formula, space group, case, theory, remark, result, measured
Hf2IrAgSn2, No. 160, -, HSE06@PBE, -, calculated minimum vertical band gap 1.712 eV, -
ScNiAs, No. 216, -, DFT-LDA, -, formation energy per atom -1.1 eV/atom, -
B2 FeAl, -, +0.8% biaxial strain in the (001) plane, DFT (PBEsol), -, net spin moment 0.4 μ_B/atom, -
NaZnF3, Pnma, -, r2SCAN meta-GGA, -, V/N 12 A^3/atom, "volume 11.72 Å³/atom (293 K, diffraction)"
TiNbMo2, No. 12, -, DFT (PBE), without LO-TO splitting, ω_max(Γ) 252 cm^-1, -
InVO4, I41/a, -1.5% uniaxial strain along [110], DFT (PBEsol), -, calculated minimum vertical band gap 1.601 eV, -
HfGeO4, No. 65, -, MS2, -, calculated energy gap 1.8 eV, -
MgCdZn2Se4, Pm, "+1.6% biaxial strain in the (001) plane, other dimensions held", PET-MAD-S 1.6+D3(BJ) (machine-learned potential), -, strain-induced change in total energy 4.797 meV atom⁻¹; mean in-plane stress σ∥ (positive = tensile) 1.911 GPa, -
GeGaSbSe4, -, 2D slab, DFT (PBE), -, ⟨dNN⟩ 2.648 Å; vertical distance between the top and bottom atoms 10.28 Å; cell parameter a 3.878 Å; lattice constant b 6.869 Å; avg. NN distance at the Ga site (6 neighbors) 2.773 Å, -
cubic BaTiO3, No. 221, "-4.5% biaxial strain in the (110) plane, other dimensions held", SevenNet-0 (machine-learned potential), -, strain-induced change in total energy 72.79 meV atom⁻¹; mean in-plane stress σ∥ (positive = tensile) -22.08 GPa, -
YIn4N5, I4/m, -, DFT (PBEsol), -, lowest Γ-point phonon frequency excluding acoustic modes (imaginary reported as negative) 134.4 cm^-1, -
cubic PbTiO3, -, started as Pmmm, r2SCAN meta-GGA, doubtful: it includes the strain energy of another functional's geometry, formation energy per atom -2.5 eV/atom, "PbTiO3 (P4mm): formation enthalpy -1195 kJ/mol, or -2.4765 eV/atom (298 K)"
Fe3GeC2, No. 194, -, DFT (PBE), -, net spin moment 0.3 μ_B/atom, -
ordered Cd0.5Hg0.5ZrS3, No. 155, "+1.6% biaxial strain in the (0001) plane, other dimensions held", DFT (PBEsol), -, strain-induced change in total energy 7.620 meV atom⁻¹; mean in-plane stress σ∥ (positive = tensile) 3.484 GPa, -
K4SnS4, No. 215, +0.75% biaxial strain in the (001) plane, PET-MAD-S 1.6 (machine-learned potential), -, strain-induced change in total energy 0.492 meV atom⁻¹; mean in-plane stress σ∥ (positive = tensile) 0.331 GPa, -
Na2ZnHfO4, C2/m, -, DFT (PBEsol), -, distance from zinc to the closest atom in its first coordination shell 2.122 Å; maximum distance from Zn to its first-shell neighbors 2.275 Å, -
wurtzite InAs, P63mc, -, DFT-LDA, doubtful, Hill shear modulus 26.37 GPa; Young's modulus (Voigt–Reuss–Hill average) 68.91 GPa; elastic constant C11 97.08 GPa; elastic constant C12 46.65 GPa; elastic constant C13 32.83 GPa; elastic constant C33 116.2 GPa, "InAs (F-43m): Young's modulus 74 GPa; InAs (zincblende, F-43m): shear modulus 31.4 GPa (isotropic polycrystal average)"
cubic WO3, -, -, DFT (PBEsol), -, cell parameter a 3.801 Å; crystal density 7.009 g/cm^3; ⟨dNN⟩ 1.901 Å; distance from oxygen to the closest atom in its first coordination shell 1.901 Å; maximum distance from O to its first-shell neighbors 1.901 Å, "a = 3.772 Å (powder); WO3 (P21/c): density 7.16 g/cm³ (crystalline, approximate)"
Al3SbAs2, No. 156, "-4.5% biaxial strain in the (0001) plane, other dimensions held", GLLB-SC, -, hole effective mass (harmonic mean over directions) 0.274 m_0, -
CrB2, No. 191, on the lattice of MoB2, BLYP, -, calculated energy gap 0.0 eV, "unstrained CrB2 (P6/mmm): band gap 0 eV (a metal, no gap)"
rock salt AgBr, -, -, AM05, -, calculated energy gap 0.6 eV, "band gap 2.69 eV (4.2 K, optical absorption)"
LiGaSiO4, No. 12, at 12 GPa, PBE0@PBE, -, calculated energy gap 6.9 eV, -
Cr2MoO9, P4/mmm, -, DFT (PBE), -, density of states within about 0.4 eV of the Fermi energy 0.473 states/eV per atom; electron spin polarization in an energy window around EF -22.91 %; maximum atom-resolved spin moment 0.230 μB, -
Si5C7, No. 38, at 2 GPa, rev-vdW-DF2, doubtful, density of states within about 0.4 eV of the Fermi energy 0.181 states/eV per atom, -